Calculated properties

We ran GGA-PBE on Mg2CdZnO4 (space group Cm) and found that its unit-cell parameter a is 12.23 Å, its b is 3.380 Å, its lattice constant c is 5.846 Å, its density is 4.527 g/cm^3, its average nearest-neighbor distance is 2.016 Å and its angle between the a and c axes of the conventional cell is 118.2 deg.

When HfZrTi2Se8 (space group C222) is calculated with r²SCAN, the unit-cell parameter a is 7.372 Å, the b is 11.02 Å, the lattice constant c is 7.374 Å, the density is 5.528 g/cm^3, the average nearest-neighbor distance is 2.570 Å and the shortest center-to-vertex distance in the Ti coordination polyhedron is 2.528 Å.

In experiments on B (R-3m), a = 4.908, c = 12.567 Å (α-rhombohedral, hexagonal cell). In experiments on B (phase not stated), the density is 2.33 g/cm³ (293 K). When α-B is calculated with GGA-PBEsol, the unit-cell parameter a is 4.878 Å, the lattice constant c is 12.51 Å, the density is 2.507 g/cm^3, the average nearest-neighbor distance is 1.721 Å, the shortest center-to-vertex distance in the B coordination polyhedron is 1.667 Å and the d_max from B to its first coordination shell is 1.990 Å.

When Eu3Sm2Sn2Ge8 (space group P-3m1) is calculated with PBE+U, the unit-cell parameter a is 4.295 Å and the lattice constant c is 24.33 Å.

We ran GGA-PBEsol on LiSbTe2 (space group P-3m1) and found that its unit-cell parameter a is 4.265 Å, its lattice constant c is 6.969 Å, its density is 5.807 g/cm^3, its average nearest-neighbor distance is 2.992 Å, its shortest center-to-vertex distance in the Sb coordination polyhedron is 3.068 Å and its d_max from Sb to its first coordination shell is 3.068 Å.

We ran GGA-PBEsol on Zn2SeTe (space group R3m) (under uniaxial strain of -2% in the [0001] direction) and found that its unit-cell parameter a is 4.166 Å, its lattice constant c is 19.88 Å, its density is 5.623 g/cm^3, its average nearest-neighbor distance is 2.479 Å, its shortest center-to-vertex distance in the Se coordination polyhedron is 2.420 Å and its d_max from Se to its first coordination shell is 2.500 Å.

In experiments on GeSb2Te4 (R-3m), a = 4.25, c = 41 Å (selected-area electron diffraction) and the density is 6.467 g/cm³ (stable, layered, calculated from lattice parameters). When hexagonal GeSb2Te4 (space group R-3m) is calculated with rev-vdW-DF2, the unit-cell parameter a is 4.301 Å, the lattice constant c is 39.32 Å, the density is 6.538 g/cm^3, the average nearest-neighbor distance is 3.014 Å and the minimum distance from Ge to any other atom is 2.974 Å.

We ran PBE+U on Li5MnCo4O10 (space group C2/m) and found that its unit-cell parameter a is 12.48 Å, its b is 2.875 Å, its lattice constant c is 9.538 Å and its angle between the a and c axes of the conventional cell is 100.2 deg.

When YNbO4 (β-fergusonite, C2/c) at ambient pressure is measured, the density is 5.57 g/cm³ (calculated from cell). When YNbO4 (space group Cmmm) (at 5 GPa) is calculated with GGA-PBE, the unit-cell parameter a is 6.887 Å, the b is 7.074 Å, the lattice constant c is 3.223 Å, the density is 5.198 g/cm^3, the average nearest-neighbor distance is 2.020 Å and the shortest center-to-vertex distance in the Y coordination polyhedron is 2.206 Å.

We ran GGA-PBE on cubic perovskite CaHfO3 (space group Pm-3m) (at 8 GPa) and found that its unit-cell parameter a is 4.061 Å, its density is 6.611 g/cm^3, its average nearest-neighbor distance is 2.199 Å, its shortest center-to-vertex distance in the Ca coordination polyhedron is 2.871 Å, its d_max from Ca to its first coordination shell is 2.871 Å and its ΔV/V_0 is -4.293 %.

We ran GGA-PBEsol on Sr3Zr3Co2Ni2 (space group Cm) and found that its unit-cell parameter a is 14.28 Å, its b is 3.602 Å, its lattice constant c is 9.925 Å, its density is 5.613 g/cm^3, its average nearest-neighbor distance is 2.576 Å and its angle between the a and c axes of the conventional cell is 116.5 deg.

When CaSn (base-centered orthorhombic Cmcm) is measured, a = 4.81, b = 11.54, c = 4.35 Å (single crystal, single-crystal X-ray diffraction, on the paper's own axes). We ran GGA-PBE on CaSn (space group Cmcm) (under uniaxial strain of +2% in the [001] direction) and found that its unit-cell parameter a is 4.790 Å, its b is 11.55 Å, its lattice constant c is 4.479 Å, its density is 4.255 g/cm^3, its average nearest-neighbor distance is 3.117 Å and its shortest center-to-vertex distance in the Ca coordination polyhedron is 3.259 Å.

When Zn5S2Se2Te (space group R3m) (+0.8% biaxial strain in the (0001) plane) is calculated with GGA-PBEsol, the unit-cell parameter a is 4.001 Å, the lattice constant c is 48.52 Å, the density is 5.012 g/cm^3, the average nearest-neighbor distance is 2.400 Å, the shortest center-to-vertex distance in the Se coordination polyhedron is 2.422 Å and the d_max from Se to its first coordination shell is 2.449 Å.

Experiment gives unstrained Cs4Au6S5 (P31m) a = 10.243 Å (single crystal, single-crystal X-ray diffraction). When Cs4Au6S5 (space group P31m) (+0.5% uniaxial strain along [0001]) is calculated with GGA-PBEsol, the unit-cell parameter a is 10.22 Å, the lattice constant c is 5.350 Å, the density is 6.428 g/cm^3, the average nearest-neighbor distance is 2.621 Å, the shortest center-to-vertex distance in the S coordination polyhedron is 2.298 Å and the d_max from S to its first coordination shell is 2.305 Å.

We ran PBE+D3(BJ) on AlB5P6 (space group P-62m) (at 2 GPa) and found that its unit-cell parameter a is 5.743 Å, its lattice constant c is 6.465 Å, its density is 2.400 g/cm^3, its average nearest-neighbor distance is 1.888 Å, its shortest center-to-vertex distance in the P coordination polyhedron is 1.801 Å and its d_max from P to its first coordination shell is 1.916 Å.

We ran GGA-PBE on CdMnSSe (space group P3m1) (ferromagnetic configuration) and found that its unit-cell parameter a is 4.199 Å, its lattice constant c is 6.799 Å, its density is 4.452 g/cm^3 and its average nearest-neighbor distance is 2.485 Å.

We ran GGA-PBEsol on Lu2RhCoC2 (space group Pmmm) ((100) plane strained biaxially by +0.75%) and found that its unit-cell parameter a is 3.545 Å, its b is 3.800 Å, its lattice constant c is 6.484 Å, its density is 10.19 g/cm^3, its average nearest-neighbor distance is 2.033 Å and its shortest center-to-vertex distance in the Lu coordination polyhedron is 2.425 Å.

When Nb7Co6 (space group R-3m) (-0.5% uniaxial strain along [0001]) is calculated with GGA-PBEsol, the unit-cell parameter a is 4.920 Å, the lattice constant c is 25.61 Å, the density is 9.315 g/cm^3, the average nearest-neighbor distance is 2.509 Å, the shortest center-to-vertex distance in the Nb coordination polyhedron is 2.481 Å and the d_max from Nb to its first coordination shell is 3.121 Å.

When Ba2LaTaO6 (space group R-3) ((0001) plane strained biaxially by +1%) is calculated with GGA-PBE, the unit-cell parameter a is 6.262 Å, the lattice constant c is 14.79 Å, the density is 6.848 g/cm^3, the average nearest-neighbor distance is 2.214 Å, the shortest center-to-vertex distance in the O coordination polyhedron is 2.027 Å and the d_max from O to its first coordination shell is 2.027 Å.

When Sn3Ge3Si2 (space group P3m1) (at 1.5 GPa) is calculated with GGA-PBE, the unit-cell parameter a is 4.181 Å, the lattice constant c is 14.02 Å, the density is 4.931 g/cm^3, the average nearest-neighbor distance is 2.538 Å, the shortest center-to-vertex distance in the Sn coordination polyhedron is 2.604 Å and the d_max from Sn to its first coordination shell is 2.804 Å.

When TiSiO4 (space group Pmma) (+2.25% biaxial strain in the (001) plane) is calculated with GGA-PBE, the unit-cell parameter a is 5.606 Å, the b is 5.802 Å, the lattice constant c is 7.753 Å, the density is 1.843 g/cm^3, the average nearest-neighbor distance is 1.693 Å and the shortest center-to-vertex distance in the Si coordination polyhedron is 1.637 Å.

When In3As2Sb (space group I-4m2) is calculated with r²SCAN, the unit-cell parameter a is 4.439 Å, the lattice constant c is 18.70 Å, the density is 5.553 g/cm^3 and the average nearest-neighbor distance is 2.692 Å.

In the lab, TiAs (P63/mmc) shows a = 3.64, c = 12.05 Å (B_i). When TiAs (space group P6_3/mmc) is calculated with GGA-PBE, the unit-cell parameter a is 3.654 Å, the lattice constant c is 12.10 Å, the density is 5.831 g/cm^3, the average nearest-neighbor distance is 2.570 Å, the shortest center-to-vertex distance in the Ti coordination polyhedron is 2.542 Å and the d_max from Ti to its first coordination shell is 2.651 Å.

We ran GGA-PBE on CuPt-ordered InGaSb2 and found that its unit-cell parameter a is 4.534 Å, its lattice constant c is 22.24 Å, its density is 5.385 g/cm^3, its average nearest-neighbor distance is 2.735 Å, its shortest center-to-vertex distance in the Sb coordination polyhedron is 2.688 Å and its d_max from Sb to its first coordination shell is 2.857 Å.

When In2Al2P3As (space group R3m) ((0001) plane strained biaxially by -2.4%) is calculated with GGA-PBE, the unit-cell parameter a is 3.993 Å, the lattice constant c is 40.60 Å, the density is 4.011 g/cm^3, the average nearest-neighbor distance is 2.420 Å, the shortest center-to-vertex distance in the As coordination polyhedron is 2.456 Å and the d_max from As to its first coordination shell is 2.655 Å.

When Sn5STe4 (space group I4/mmm) ((001) plane strained biaxially by +1%) is calculated with GGA-PBE, the unit-cell parameter a is 4.518 Å, the lattice constant c is 31.42 Å, the density is 5.883 g/cm^3, the average nearest-neighbor distance is 3.065 Å, the shortest center-to-vertex distance in the Te coordination polyhedron is 3.119 Å and the strain perpendicular to the (001) plane is -0.100 %.

When BaNi2As2 (space group C2/m) ((001) plane strained biaxially by -0.8%) is calculated with GGA-PBEsol, the unit-cell parameter a is 11.91 Å, the b is 4.078 Å, the lattice constant c is 4.166 Å, the density is 7.032 g/cm^3, the average nearest-neighbor distance is 2.526 Å and the shortest center-to-vertex distance in the Ni coordination polyhedron is 2.323 Å.

When Ba4GdAs2P2 (space group Cmce) is calculated with PBE+U, the unit-cell parameter a is 16.11 Å, the b is 8.441 Å and the lattice constant c is 8.481 Å.

When Hg2SSe (space group Cm) is calculated with GGA-PBEsol, the unit-cell parameter a is 15.72 Å, the b is 4.256 Å, the lattice constant c is 7.377 Å, the density is 7.797 g/cm^3, the average nearest-neighbor distance is 2.582 Å and the angle between the a and c axes of the conventional cell is 117.9 deg.

We ran GGA-PBEsol on BaSrZr2O6 (space group Imm2) and found that its unit-cell parameter a is 5.860 Å, its b is 8.240 Å, its lattice constant c is 5.874 Å, its density is 5.894 g/cm^3, its average nearest-neighbor distance is 2.191 Å and its shortest center-to-vertex distance in the Ba coordination polyhedron is 2.648 Å.

In experiments on V3Ga (Pm-3n), a = 4.818 Å and the density is 6.6 g/cm³ (A15 (Cr3Si type)). When A15 V3Ga (space group Pm-3n) is calculated with GGA-PBEsol, the unit-cell parameter a is 4.724 Å, the density is 7.010 g/cm^3 and the average nearest-neighbor distance is 2.432 Å.

We ran r²SCAN on Ru5NiGe3Si3 (space group Imm2) (+1.6% uniaxial strain along [010]) and found that its unit-cell parameter a is 4.153 Å, its b is 12.77 Å, its lattice constant c is 5.864 Å, its density is 9.252 g/cm^3, its average nearest-neighbor distance is 2.532 Å and its shortest center-to-vertex distance in the Si coordination polyhedron is 2.528 Å.